Calculations on NaCl-type hafnium carbide (at 12 GPa) with GGA-PBEsol yield a mean atomic volume of 11.7 Å³/atom.
With r2SCAN meta-GGA, we obtain for LuRh3B [Pm-3m] a mean atomic volume of 14.2 Å³/atom. In the lab, it shows a volume of 14.16 Å³/atom (diffraction).
With GGA-PBE, we obtain for D022 NbAl3 [I4/mmm] a mean atomic volume of 16.0 Å³/atom.
Calculations on tetragonal YC2 [I4/mmm] with r2SCAN meta-GGA yield a mean atomic volume of 13.9 Å³/atom. In experiments on it, the volume is 13.95 Å³/atom (diffraction).
Calculations on marcasite-type RuAs2 [Pnnm] with GGA-PBEsol yield a mean atomic volume of 16.6 Å³/atom. As measured, it has a volume of 16.61 Å³/atom (diffraction).
Calculations on tetragonal Cd₂SSe [P4̄m2] (-2.4% biaxial strain in the (001) plane) with Stillinger-Weber (force field) yield a mean atomic volume of 25.4 Å³/atom.
Calculations on tetragonal YGaN₂ [I4̄2d] with PET-OMAD-S (machine-learned potential) yield a mean atomic volume of 13.1 Å³/atom.
Calculations on Nowotny–Juza lithium zinc arsenide with r2SCAN meta-GGA yield a mean atomic volume of 17.2 Å³/atom.
Calculations on cubic AuGa₂ [Fm3̄m] (+3% biaxial strain in the (001) plane) with GGA-PBEsol yield a mean atomic volume of 19.1 Å³/atom. Experiment gives unstrained AuGa2 (Fm-3m) a volume of 18.57 Å³/atom (diffraction).
Calculations on tetragonal HfSnO₄ [I4₁/amd] with PET-OMat-S (machine-learned potential) yield a mean atomic volume of 13.2 Å³/atom.
With SCAN, we obtain for cubic CsCdH₃ [Pm3̄m] a mean atomic volume of 15.7 Å³/atom.
Calculations on tetragonal ZrWAl₆ [P4/mmm] with EAM (force field) (remark: doubtful: it relaxed to a cell whose proportions differ from the given one's by over 8%) yield a mean atomic volume of 17.6 Å³/atom.
Calculations on face-centered cubic lithium with WC yield a mean atomic volume of 20.2 Å³/atom. Experiment gives it a volume of 21.35 Å³/atom (diffraction).
With GGA-PBEsol, we obtain for γ-TiAl [P4/mmm] (at 20 GPa) a mean atomic volume of 13.9 Å³/atom.
Calculations on rock-salt ZrN [Fm-3m] (+1.2% biaxial strain in the (001) plane) with r2SCAN meta-GGA yield a mean atomic volume of 12.3 Å³/atom. In the lab, unstrained ZrN (Fm-3m) shows a volume of 11.99 Å³/atom (diffraction).
With r2SCAN meta-GGA, we obtain for PbFCl-type BaFCl a mean atomic volume of 23.3 Å³/atom. In experiments on BaFCl (P4/nmm), the volume is 23.25 Å³/atom (diffraction).
Calculations on fluorite-type lutetium dihydride [Fm3̄m] (+0.75% biaxial strain in the (001) plane) with GGA-PBEsol yield a mean atomic volume of 10.2 Å³/atom. Measurements on unstrained LuH2 (Fm-3m) find a volume of 10.62 Å³/atom (diffraction).
With PET-OMAD-S (machine-learned potential), we obtain for indium nitride a mean atomic volume of 15.5 Å³/atom. Experimentally, it has a volume of 15.39 Å³/atom (diffraction).
Calculations on cubic HfTiSi [F4̄3m] with GGA-PBEsol yield a mean atomic volume of 20.1 Å³/atom.
With GGA-PBEsol, we obtain for zinc-blende aluminum phosphide a mean atomic volume of 20.5 Å³/atom.
With PBE+D3, we obtain for tetragonal cadmium diarsenide [I4₁22] (-2.4% biaxial strain in the (001) plane) a mean atomic volume of 24.7 Å³/atom.
With DFT-LDA, we obtain for cubic In₃AlSb₄ [P4̄3m] a mean atomic volume of 32.1 Å³/atom.
Calculations on trigonal CaAlSiH [P3m1] with PBEsol+D3 yield a mean atomic volume of 16.5 Å³/atom.
With GGA-PBE, we obtain for tetragonal LuTiN₂ [P4/mmm] a mean atomic volume of 11.5 Å³/atom.